DFT results

When Al$_2$S$_3$ (Cc) is calculated with r2SCAN+rVV10, the calculated smallest direct gap is 3.44 eV. In the lab, Al2S3 (α, P61) shows a band gap of 4.1 eV (300 K).

When K3AuGe4 (Pmmn) is calculated with HSE06, the calculated smallest direct gap is 1.33 eV and the calculated E$_g$ (with SOC) is 1.11 eV.

We ran HSE06 on Na$_2$Pb$_2$Ge$_2$O$_7$ (P-3) and found that its calculated smallest direct gap is 4.15 eV.

We ran HSE06 on Tl$_2$S$_3$ (Cc) and found that its calculated smallest direct gap is 1.79 eV.

When BaZr(BO3)2 (R-3c) is calculated with HSE06, the calculated smallest direct gap is 6.15 eV, the density is 4.36 g/cm^3 and the signed distance to the hull of all other phases (positive above) is -26 meV per atom.

We ran HSE06 on Ra$_6$Ca$_7$H$_{26}$ (C2/m) and found that its calculated smallest direct gap is 3.46 eV.

We ran HSE06 on Li$_4$P$_2$O$_7$ (P-1) and found that its calculated smallest direct gap is 7.69 eV, its density is 2.34 g/cm^3 and its signed distance to the hull of all other phases (positive above) is -10 meV per atom.

We ran HSE06 on AlSb$_2$S$_4$Br (C2/m) and found that its calculated smallest direct gap is 2.05 eV.

When InSbO4·H2O (P-1) is calculated with HSE06, the calculated smallest direct gap is 3.32 eV.

When Ca$_2$OI$_2$ (Ibam) is calculated with HSE06, the calculated smallest direct gap is 4.53 eV.

When InNbO3 (R3m) is calculated with HSE06, the calculated smallest direct gap is 1.51 eV and the calculated E$_g$ (with SOC) is 1.26 eV.

We ran HSE06 on Ag$_4$CdGe$_2$S$_7$ (Cc) and found that its calculated smallest direct gap is 1.92 eV and its calculated E$_g$ (with SOC) is 1.84 eV.

We ran HSE06 on BiInSeS2 (P21/m) and found that its calculated smallest direct gap is 2.01 eV and its calculated E$_g$ (with SOC) is 1.28 eV.

When PbSnO$_4$ (Cmmm) is calculated with r2SCAN0, the calculated smallest direct gap is 2.71 eV, the density is 8.54 g/cm^3 and the signed distance to the hull of all other phases (positive above) is 15 meV per atom.

When PdV$_2$O$_6$ (C2/c) is calculated with HSE06, the calculated smallest direct gap is 2.30 eV, the density is 3.95 g/cm^3 and the signed distance to the hull of all other phases (positive above) is 7 meV per atom.

We ran HSE06 on MgTe (Fm-3m) and found that its calculated smallest direct gap is 3.10 eV. Experimentally, MgTe (F-43m) has a band gap of 3.5 eV (quoted in the Experimental column of Table 1).

When SmCrTeO6 (P-31c) is calculated with HSE06 (remark: 4f levels left out), the calculated smallest direct gap is 4.73 eV.

We ran HSE06 on ZnAl2GeN4 (I-42m) and found that its calculated smallest direct gap is 4.23 eV and its calculated E$_g$ (with SOC) is 4.22 eV.

When BeSiAsP (I2$_1$2$_1$2$_1$) is calculated with HSE06, the calculated smallest direct gap is 1.72 eV.

When GaAlSb$_2$ (I-42d) is calculated with HSE06, the calculated smallest direct gap is 1.57 eV.

We ran HSE06 on Si$_2$BP (I2$_1$2$_1$2$_1$) and found that its calculated smallest direct gap is 0.84 eV.

We ran HSE06+D3 on PbB$_2$Se$_4$ (I422) and found that its calculated smallest direct gap is 2.81 eV, its density is 6.15 g/cm^3 and its signed distance to the hull of all other phases (positive above) is 23 meV per atom.

We ran HSE06 on tetragonal SrMoO$_4$ and found that its calculated smallest direct gap is 5.25 eV and its calculated E$_g$ (with SOC) is 5.24 eV.

We ran HSE06 on K$_4$ZnAs$_2$ (R-3m) and found that its calculated smallest direct gap is 1.49 eV.